First-principles data

According to BLYP, the point defect Hg_Cd in Ag₅CdSn₂ [Pmm2] (1 in 4) has an electronic density of states near the Fermi level (within about 0.4 eV) of 0.272 states/eV per atom. At the PBEsol level, a Ge₂SeSnTe₂(11-20) slab [P3m1] (6.3 Å film) shows a mean distance to the closest neighbouring atom of 2.652 Å, a z_max − z_min of the slab's atomic positions of 4.336 Å and a minimum nearest-neighbour distance of 2.361 Å. According to PBE, C₂NbZr [R-3m] has an electronic density of states near the Fermi level (within about 0.4 eV) of 0.314 states/eV per atom. According to r²SCAN+rVV10, HfSeS [C2/m] (remark: doubtful: it includes the strain energy of another functional's geometry) has a mixing enthalpy with respect to P-3m1 HfS₂ and P-3m1 HfSe₂ of 0.283 meV per atom. According to PBE, Sn2S3Se [Ima2] has an a-axis lattice constant of 7.624 Å, a cell length b of 10.65 Å and a lattice constant c of 7.495 Å. Measurements on AlAs (F-43m) find a shear modulus of 42.4 GPa and a Young's modulus of 116 GPa. At the revPBE level, WZ aluminum arsenide shows a shear modulus (VRH average) of 38.42 GPa, an aggregate Young's modulus Y (VRH) of 96.16 GPa, a single-crystal elastic constant C11 of 120.7 GPa, a single-crystal elastic constant C12 of 42.31 GPa, a single-crystal elastic constant C13 of 29.28 GPa and a single-crystal elastic constant C33 of 136.9 GPa. At the LDA level, a GePb(11-20) slab [R-3m] (3.4 Å film) (remark: doubtful) shows an electronic density of states near the Fermi level (within about 0.2 eV) of 0.608 states/eV per atom. At the PBE level, In2NAs [Pmn21] shows a volume of 21.7 Å^3/atom. At the PBEsol level, Pt4Ni2CuAgAl8 [Imm2] (remark: doubtful: it includes the strain energy of another functional's geometry) shows a mixing enthalpy with respect to Amm2 Pt₂NiCuAl₄ and Amm2 Pt₂NiAgAl₄ of 5.692 meV per atom. According to rev-vdW-DF2, a free-standing 2D crystal of Ge₂SbScSe₅ [P3m1] (2 layers) (remark: doubtful) has a work function φ of 4.22 eV. According to LDA, Sc2Te3 [R-3m] (remark: doubtful: it includes the strain energy of another functional's geometry) has an E_form of -1.22 eV atom⁻¹. According to r2SCAN, a CoNi(001) slab [Fd-3m] (6.9 Å film) has a work function φ of 4.67 eV. At the PBEsol level, Cd₅MgO₆ [C2] shows an E_form of -1.29 eV atom⁻¹. According to PBE+D3(BJ), a free-standing 2D crystal of STeW [C2/m] (2 layers) has an ionisation energy of 4.64 eV. In experiments on WN (phase not stated), the work function is 5 eV (capacitor top electrode material). According to r2SCAN, a δ-tungsten mononitride(11-20) slab (7.2 Å film) has a work function φ of 4.53 eV. According to LDA, a GeSeSnTe(11-20) slab [R3m] (8.3 Å film) has an ionisation energy of 4.88 eV. According to PBEsol, the point defect Hᵢ⁰ in wurtzite boron arsenide (36-atom cell, As-rich) (remark: doubtful: it includes the strain energy of another functional's geometry) has an E_form of 1.96 eV. According to LDA, ZnCl₂ (zinc chloride) [Pna2₁] has a theoretical band-gap energy of 3.82 eV. At the PBE level, a free-standing 2D crystal of NbSe₆Sn₂ [C2/m] (2 layers) shows a work function φ of 5.38 eV. At the PBE level, Al₆HfNb [C2/m] shows an a-axis lattice constant of 9.612 Å, a cell length b of 3.891 Å, a lattice constant c of 7.801 Å, a D_calc of 5.397 g/cm3, a mean distance to the closest neighbouring atom of 2.740 Å and a cell angle beta (conventional cell) of 113.9 degrees. At the PBEsol+SOC level, CN₂ScZr₂ [P3m1] shows an electronic density of states near the Fermi level (within about 0.4 eV) of 0.201 states/eV per atom. According to PBE, the point defect Zn_Al (site 2 of 2) in Al₂As₆Ga₅P [Cm] (1 in 6) (remark: doubtful) has a ΔE_sub of 1.03 eV. According to PBEsol, an orthorhombic molybdenum digermanide(001) slab (17.1 Å film) has an electronic density of states near the Fermi level (within about 0.2 eV) of 0.308 states/eV per atom. Experiment gives HfO2 (P21/c) a volume of 11.53 Å³/atom (diffraction). At the r2SCAN level, tetragonal hafnium oxide shows a volume of 10.9 Å^3/atom.